Calculated properties

formula, symmetry, theory, result, expt.
rock-salt VO, "Fm-3m, #225", r²SCAN, longitudinal elastic wave velocity 7.48 km/s; Debye temperature 617 K, Debye temperature = 614 K
fluorite-type LuH2, Fm-3m, LAK, longitudinal elastic wave velocity 4.46 km/s; transverse sound velocity 2.62 km/s; Debye temperature 389 K, Debye temperature = 361 K
CoPS3, "C2/m, #12", LDA, longitudinal elastic wave velocity 4.27 km/s; transverse sound velocity 2.26 km/s; Debye temperature 255 K, -
hcp Y, -, r2SCAN+rVV10, longitudinal elastic wave velocity 4.26 km/s; transverse sound velocity 2.55 km/s; Debye temperature 261 K, "longitudinal speed of sound = 4280 m/s, or 4.28 km/s (α), transverse speed of sound = 2420 m/s, or 2.42 km/s (α), Debye temperature = 258 K (α, 0 K, from elastic constants)"
fluorite CdF2, Fm-3m, SCAN, longitudinal elastic wave velocity 5.02 km/s; transverse sound velocity 2.37 km/s; Debye temperature 332 K, "longitudinal speed of sound = 4.838 km/s (fluorite, 295 K, Hill average of single-crystal constants, ultrasonic pulse), transverse speed of sound = 2.26 km/s (fluorite, 295 K, Hill average of single-crystal constants, ultrasonic pulse), Debye temperature = 328 K"
rock-salt NaBr, Fm-3m, LAK, longitudinal elastic wave velocity 3.66 km/s; transverse sound velocity 2.15 km/s; Debye temperature 239 K, "longitudinal speed of sound = 3.284 km/s (298 K), transverse speed of sound = 1.912 km/s (NaCl structure, polycrystal, derived from elastic constants and density, VRH average), Debye temperature = 225 K (measured at about half the Debye temperature)"
half-Heusler CoTiSb, -, vdW-DF-cx, longitudinal elastic wave velocity 5.84 km/s; transverse sound velocity 3.23 km/s; Debye temperature 421 K, "longitudinal speed of sound = 5.691 km/s (half-Heusler, ceramic), transverse speed of sound = 3.23 km/s (half-Heusler, ceramic), Debye temperature = 416 K (polycrystal, from elastic constants, from speeds of sound)"
Ti2Na2Sb2O, "I4/mmm, #139", LDA, longitudinal elastic wave velocity 4.09 km/s; transverse sound velocity 1.67 km/s; Debye temperature 193 K, "Debye temperature = 209 K (calorimetric, low-temperature heat capacity fit)"
MgO, -, optB88-vdW, longitudinal elastic wave velocity 9.58 km/s; transverse sound velocity 5.97 km/s; Debye temperature 923 K, "longitudinal speed of sound = 9.699 km/s (rock salt, 298 K, Hill average of single-crystal elastic constants, ultrasonic pulse), transverse speed of sound = 6.01 km/s (periclase, 298 K, isotropic average from elastic moduli), Debye temperature = 940 K (from elastic constants, low-temperature limit)"
corundum-type Ti2O3, R-3c, AM05, longitudinal elastic wave velocity 8.62 km/s; transverse sound velocity 4.39 km/s; Debye temperature 675 K, "longitudinal speed of sound = 8.535 km/s (α-Al2O3 type, 296 K, Hill average of single-crystal constants, ultrasonic pulse), transverse speed of sound = 4.543 km/s (α-Al2O3 type, 296 K, Hill average of single-crystal constants, ultrasonic pulse), Debye temperature = 674 K (calorimetric, specific heat)"
GGG (Ga5Gd3O12), -, rVV10, longitudinal elastic wave velocity 6.13 km/s; transverse sound velocity 3.34 km/s; Debye temperature 480 K, "longitudinal speed of sound = 6.393 km/s (garnet, single crystal, 298 K, Hill average of single-crystal constants, adiabatic, ultrasonic pulse), transverse speed of sound = 3.529 km/s (garnet, single crystal, 298 K, Hill average of single-crystal constants, adiabatic, ultrasonic pulse), Debye temperature = 515 K (garnet, from elastic constants)"
fcc Sr, -, LAK, longitudinal elastic wave velocity 2.70 km/s; transverse sound velocity 1.36 km/s; Debye temperature 114 K, "longitudinal speed of sound = 2780 m/s (293 K), transverse speed of sound = 1520 m/s, Debye temperature = 147 K (compiled low-temperature limit)"
B1 CdO, -, BEEF-vdW, longitudinal elastic wave velocity 4.85 km/s; transverse sound velocity 2.43 km/s; Debye temperature 338 K, Debye temperature = 415 K (cubic)
stibnite Sb2S3, Pnma, vdW-DF3-opt2, longitudinal elastic wave velocity 3.45 km/s; transverse sound velocity 1.94 km/s; Debye temperature 216 K, Debye temperature = 310 K (orthorhombic)
CsSCN, Pnma, r2SCAN+rVV10, longitudinal elastic wave velocity 2.80 km/s; transverse sound velocity 1.39 km/s; Debye temperature 152 K, "Debye temperature = 132 K (from elastic constants, from room-temperature ultrasonic elastic constants)"
vulcanite CuTe, Pmmn, r²SCAN, longitudinal elastic wave velocity 2.26 km/s; transverse sound velocity 1.30 km/s; Debye temperature 137 K, -
Pb, "Fm-3m, #225", r²SCAN, longitudinal elastic wave velocity 2.31 km/s; transverse sound velocity 0.988 km/s; Debye temperature 104 K, "longitudinal speed of sound = 2160 m/s (rolled), transverse speed of sound = 0.69 km/s (298 K), Debye temperature = 105 K (fcc)"
CaO, -, BEEF-vdW, longitudinal elastic wave velocity 7.80 km/s; transverse sound velocity 4.74 km/s; Debye temperature 642 K, "longitudinal speed of sound = 8.094 km/s (300 K, isotropic average from elastic moduli), transverse speed of sound = 4.93 km/s (rock salt, polycrystal), Debye temperature = 671 K (300 K, from elastic constants)"
Nb2AlC MAX phase, P63/mmc, LDA, longitudinal elastic wave velocity 7.35 km/s; transverse sound velocity 4.34 km/s; Debye temperature 591 K, "longitudinal speed of sound = 7165 m/s (211 MAX phase), transverse speed of sound = 4.306 km/s (211 MAX phase), Debye temperature = 540 K (polycrystal, calorimetric, low-temperature heat capacity)"
Laves phase Bi2Cs, -, LAK, longitudinal elastic wave velocity 2.28 km/s; transverse sound velocity 1.14 km/s; Debye temperature 109 K, "Debye temperature = 123 K (single crystal, calorimetric, low-temperature specific heat)"
Pd, -, RPBE, longitudinal elastic wave velocity 4.26 km/s; transverse sound velocity 1.94 km/s; Debye temperature 256 K, "longitudinal speed of sound = 4540 m/s (fcc, 293 K), transverse speed of sound = 1900 m/s (fcc), Debye temperature = 274 K (low-temperature value)"
RhHf, "Pm-3m, #221", BEEF-vdW, longitudinal elastic wave velocity 3.99 km/s; transverse sound velocity 1.42 km/s; Debye temperature 177 K, "RhHf (phase not stated): Debye temperature = 270 K (calorimetric, annealed 3 h at 1600 °C, low-temperature specific heat)"
Na, "Im-3m, #229", vdW-DF3-opt2, longitudinal elastic wave velocity 3.31 km/s; transverse sound velocity 1.55 km/s; Debye temperature 143 K, "longitudinal speed of sound = 3310 m/s (293 K), transverse speed of sound = 1.7 km/s (293 K), Debye temperature = 152.5 K (calorimetric, calorimetry 3-30 K)"
rock-salt LaN, "Fm-3m, #225", PBEsol, longitudinal elastic wave velocity 5.62 km/s; transverse sound velocity 3.14 km/s; Debye temperature 397 K, Debye temperature = 300 K (calorimetric)